Simulation summary

PbBrF (P4/nmm)
functional: r2SCAN+rVV10
magnetic moment: 0.00 μ_B/atom

Fr2GeH6 (Fm-3m)
functional: r²SCAN
E_f: -0.09 eV/atom

In2TeS (R3m), start: r²SCAN
functional: G0W0@r2SCAN
G0W0-corrected r2SCAN minimum direct band gap: 1.08 eV
G₀W₀/r²SCAN gap difference E_g(direct) − E_g(fundamental): 0.00 eV

LiBi2FeS5 (P2/m)
functional: r²SCAN
E_f: -0.62 eV/atom

LiPN2 (Pna2_1)
functional: HSE06
calculated energy band gap: 6.44 eV

FeAsO4 (I-4)
functional: r2SCAN+U
E_f: -1.50 eV/atom
experiment: FeAsO4 (P21/c): formation enthalpy -899 kJ/mol (298.15 K, calorimetry)

RbTiF4 (P4/mmm)
functional: r2SCAN+rVV10
crystallographic density D_x: 3.46 g/cm³
cohesion energy: 5.06 eV/atom

AgBiOS (P4/nmm)
functional: HSE06+D3
volume: 16.9 Å³ per atom

La2HfC2 (P-3m1)
functional: r2SCAN+rVV10
magnetic moment: 0.00 μ_B/atom

NaClO4 (P-43m)
functional: r²SCAN
volume: 13.6 Å³ per atom
experiment: NaClO4 (Cmcm): volume 13.58 Å³/atom (diffraction)

Li2CaPb (Fm-3m)
functional: PBE
crystallographic density D_x: 4.96 g/cm³
energy above the convex hull of competing phases: -34 meV atom⁻¹
cohesion energy: 2.44 eV/atom
density of states at the Fermi level: 0.06 per eV per atom

Ta2NbB6 (P6/mmm)
functional: PBE
volume: 9.2 Å³ per atom